With r²SCAN, we obtain for cubic intermetallic W2Pt (space group Fm-3m) (remark: without LO-TO splitting) a highest Γ-point phonon frequency of 130 1/cm.

Calculations on orthorhombic Al1 B3 N2 P2 (space group Pmm2) with PBE+D3(BJ) (remark: without LO-TO splitting) yield a highest Γ-point phonon frequency of 1387 1/cm.

With MACE-MPA-0 (machine-learned potential), we obtain for trigonal C2 Nb1 Si1 (space group P3m1) (remark: without LO-TO splitting) a highest Γ-point phonon frequency of 699 1/cm.

Calculations on aluminum nitride (AlN) with PBE (remark: without LO-TO splitting) yield a highest Γ-point phonon frequency of 705 1/cm. As measured, AlN (F-43m) has a highest zone-centre phonon of 646 cm⁻¹ (film, infrared spectroscopic ellipsometry).

Calculations on hexagonal scandium indium oxide (ScInO3) (space group P63/mmc) with MACE-MPA-0 (machine-learned potential) (remark: without LO-TO splitting) yield a highest Γ-point phonon frequency of 567 1/cm.

With PBEsol, we obtain for orthorhombic zirconium titanium silicide (ZrTiSi2) (space group Cmmm) (remark: without LO-TO splitting) a highest Γ-point phonon frequency of 352 1/cm.

Calculations on tetragonal intermetallic MgLiBi (space group P4/nmm) with rev-vdW-DF2 (remark: doubtful; without LO-TO splitting) yield a highest Γ-point phonon frequency of 317 1/cm.

Calculations on Hg4SSe2Te (space group Cm) with PET-OMAD-S (machine-learned potential) (remark: without LO-TO splitting) yield a highest Γ-point phonon frequency of 245 1/cm.

With PET-OMAD-S (machine-learned potential), we obtain for Si (space group Ia-3) (+2% biaxial strain in the (001) plane) (remark: without LO-TO splitting) a highest Γ-point phonon frequency of 451 1/cm. When unstrained Si (Fd-3m) is measured, the highest zone-centre phonon is 521 cm⁻¹ (at room temperature, by Raman spectroscopy).

With r²SCAN, we obtain for orthorhombic sodium nickel oxide (Na2NiO2) (space group Immm) (+3% strain applied along the [100] axis) (remark: without LO-TO splitting) a highest Γ-point phonon frequency of 604 1/cm.

With PBE, we obtain for tetragonal Cd1 Li2 Si1 Te4 (space group I-4) (remark: without LO-TO splitting) a highest Γ-point phonon frequency of 341 1/cm.

Calculations on tetragonal potassium calcium chloride (K3Ca2Cl7) (space group I4/mmm) with MACE-MPA-0 (machine-learned potential) (remark: without LO-TO splitting) yield a highest Γ-point phonon frequency of 285 1/cm.